At the DFT-PBEsol level, SnGe2C3 (space group Imm2) shows a formation energy per atom of 0.53 eV/atom. At the revTPSS level, a neutral V<sub>As</sub> center in GaAlPAs (space group R3m) (28-atom simulation cell) shows a total magnetization of the cell of 1 Bohr magnetons and a largest atomic spin magnetic moment of 0.209 Bohr magnetons. According to DFT-r2SCAN, a (100) film of K5Ba2Sb3 (about 9 Å thick (on the ordered crystal's own axes), with Rb for the outermost K) has an electronic density of states near the Fermi level (within about 0.2 eV) of 0.220 states/eV per atom. At the DFT-r2SCAN level, RuB2 (space group Pmmn) shows a formation energy per atom of -0.31 eV/atom. At the PBE+D3(BJ) level, a 2D slab of hexagonal GaTe (space group P6<sub>3</sub>/mmc) (4-layer-thick film) shows a calculated E<sub>g</sub>^dir of 0.937 eV. Experimentally, GaTe (P63/mmc) has a smallest direct gap of 1.45 eV (film, optical transmission). According to DFT-PBEsol, the (11-20) PtCoO<sub>2</sub> delafossite surface (thickness t = 8.4 Å) has a specific surface energy of 1.86 J/m^2. At the DFT-PBEsol level, a neutral Ta<sub>i</sub> center in Ba<sub>2</sub>LaTaO<sub>6</sub> (space group C2/m) (30-atom simulation cell) shows a largest displacement of a host atom of 0.677 Å. According to DFT-PBE, the (11-20) ordered Sn<sub>0.25</sub>Si<sub>0.75</sub> surface (space group P3m1) (H-terminated 4.1 Å slab) has an ionisation energy of 5.50 eV. According to GFN1-xTB (tight binding), a Sb<sub>Se</sub> center in 1T-PtSe<sub>2</sub> (space group P-3m1) (on 1 of 18 sublattice sites) has an electronic density of states near the Fermi level (within about 0.4 eV) of 0.347 states/eV per atom. At the DFT-PBE level, SrCaBr<sub>2</sub>Cl<sub>2</sub> (space group R3m) shows a direction-averaged hole mass m<sub>h</sub> (harmonic mean) of 0.979 m_0. According to r2SCAN+D3(BJ), HfZr<sub>2</sub>S<sub>6</sub> (space group P-3m1) has a unit-cell parameter a of 3.653 Å and a c lattice constant of 17.55 Å. At the DFT-PBE level, the (110) zinc-blende InN surface (thickness t = 10.7 Å) shows an ionisation energy of 5.21 eV. At the AM05 level, a B<sub>C</sub> center in Hf<sub>2</sub>CSn MAX phase (space group P6<sub>3</sub>/mmc) (on 1 of 8 sublattice sites) (remark: doubtful: it includes the strain energy of another functional's geometry) shows a ΔE<sub>sub</sub> of 0.66 eV. According to LAK, a neutral V<sub>Ge</sub> center (site 1 of 4) in ordered Ge<sub>0.7</sub>Si<sub>0.3</sub> (space group Cm) (germanium-rich, 30 atoms/cell) (remark: doubtful: it includes the strain energy of another functional's geometry) has an E<sub>f</sub> of 3.06 eV. At the revPBE level, the (100) surface of FeRh2Sb (space group I4/mmm) (8.1 Å film) shows a work function φ of 4.32 eV. At the r2SCAN+D4 level, the (110) tetragonal AgGaS<sub>2</sub> surface (thickness t = 4.1 Å) shows an ionisation energy of 6.53 eV. At the SevenNet-0 (machine-learned potential) level, the (110) surface of CsCl-type CsBr (space group Pm-3m) (15.0 Å film) shows a specific surface energy of 0.09 J/m^2. At the PBE+D3(BJ) level, TiSnTe<sub>4</sub> (space group P3m1) shows an electronic density of states near the Fermi level (within about 0.4 eV) of 0.589 states/eV per atom. At the LAK level, a 2D slab of SnPtS<sub>2</sub>Te<sub>2</sub> shows a work function φ of 4.38 eV. At the DFT-PBEsol level, N substituting for Ge in Si4Ge3C (space group P-43m) (1 in 12) shows a ΔE<sub>sub</sub> of -0.09 eV. At the DFT-PBE level, the (010) MnFe<sub>2</sub> surface (space group Cmmm) (thickness t = 6.0 Å) (remark: doubtful) shows a net magnetization of 1.91 μ_B/atom. At the DFT-PBEsol level, a Sn<sub>Ga</sub> center in ordered In<sub>0.75</sub>Ga<sub>0.25</sub>P (space group Amm2) (on 1 of 4 sublattice sites) (remark: doubtful) shows a ΔE<sub>sub</sub> of 1.13 eV. According to DFT-PBE, a neutral V<sub>Hf</sub> center in HfZr<sub>2</sub>N<sub>3</sub> (space group I4/mmm) (30-atom simulation cell) has a mean outward relaxation of the nearest neighbours around the defect of 0.129 Å and a largest displacement of a host atom of 0.140 Å. According to DFT-HSE06, the (110) cubic CdTe surface (thickness t = 4.7 Å) has a calculated electronic band gap of 2.71 eV. As measured, bulk CdTe (zincblende, F-43m) has a band gap of 1.49 eV (298 K, direct). At the DFT-PBEsol level, a Zn<sub>In</sub> center (next to 1 P and 3 Sb) in ordered InP<sub>0.5</sub>Sb<sub>0.5</sub> (space group P3m1) (on 1 of 18 sublattice sites) shows a unit-cell parameter a of 4.327 Å, a c lattice constant of 7.233 Å, a mean distance between the dopant and its 4 nearest neighbours of 2.528 Å and a volume change per atom of -1.646 %. At the PET-OMat-S (machine-learned potential) level, the (001) Ti<sub>2</sub>MoSi<sub>6</sub> surface (space group C222) (thickness t = 12.9 Å) shows a specific surface energy of 1.71 J/m^2. At the DFT-PBEsol level, the (100) SrRuO<sub>3</sub> surface (space group Pnma) (thickness t = 5.5 Å) shows a work function φ of 4.33 eV. When SrRuO3 (Pnma) is measured, the work function is 5.3 eV. According to DFT-PBE, the (100) surface of PdPtSn8 (space group C222) (12.9 Å film) has an electronic density of states near the Fermi level (within about 0.2 eV) of 0.526 states/eV per atom. According to r2SCAN+D3(BJ), a sheet of As2Se3 (space group C2/m) (2 layers) has an ionisation energy of 5.31 eV. According to DFT-PBE, the (100) TiAg surface (space group P4/nmm) (thickness t = 4.3 Å) has a work function φ of 3.89 eV. According to SevenNet-0 (machine-learned potential), the (11-20) HfZrCN surface (space group R3m) (thickness t = 6.5 Å) has a specific surface energy of 2.52 J/m^2. According to PET-MAD-S 1.6 (machine-learned potential), SrCa3Hg2Sn2 (space group P-4m2) has an isotropic shear modulus μ (Hill approximation) of 35.31 GPa, an aggregate Young's modulus Y (VRH) of 82.32 GPa, a highest phonon frequency at q = 0 for the cell used in the calculation of 204.2 1/cm, a formation energy referenced to the Fm-3m phases of Sr<sub>2</sub>HgSn and Ca<sub>2</sub>HgSn of 8.497 meV atom⁻¹, a Hill-averaged Poisson ratio of 0.166 and an isotropic aggregate V<sub>P</sub> of 3.814 km/s.